manganese gold oxide (MnAuO3) (#11), (100) slab, film thickness 17.8 Å; r2SCAN+rVV10 (remark: not the ground state); largest single-site spin moment (m_max): 3.381 Bohr magnetons
manganese sulfide (MnS2) (#164), 2D sheet, 2-layer stack; r2SCAN+rVV10; largest single-site spin moment (m_max): 3.106 Bohr magnetons; orbital moment m_orb of the most strongly magnetic element: -0.001 Bohr magnetons
sodium neodymium selenide (NaNdSe2) (#166); mTASK; largest single-site spin moment (m_max): 2.897 Bohr magnetons
CoAs2O6 (#162), (10-11) slab, film thickness 12.1 Å; r²SCAN (remark: not the ground state); largest single-site spin moment (m_max): 2.685 Bohr magnetons
TaVO5 (Pnma), C substituting for O (site 3 of 4), 1 in 20; LDA+U (remark: doubtful: differences from other cells or methods may come from unequal k-meshes, smearings or other settings); largest single-site spin moment (m_max): 0.653 Bohr magnetons
GaAl2N3 (P31m), neutral Al vacancy (site 2 of 2), 36-atom cell; r²SCAN; largest single-site spin moment (m_max): 0.487 Bohr magnetons
LaMnGe (P4/nmm); HSE06; largest single-site spin moment (m_max): 3.964 Bohr magnetons; vs experiment: ordered moment 2.41 μB (for Mn, 280 K, neutron powder diffraction)
elpasolite K2NaCuF6; TM; largest single-site spin moment (m_max): 1.138 Bohr magnetons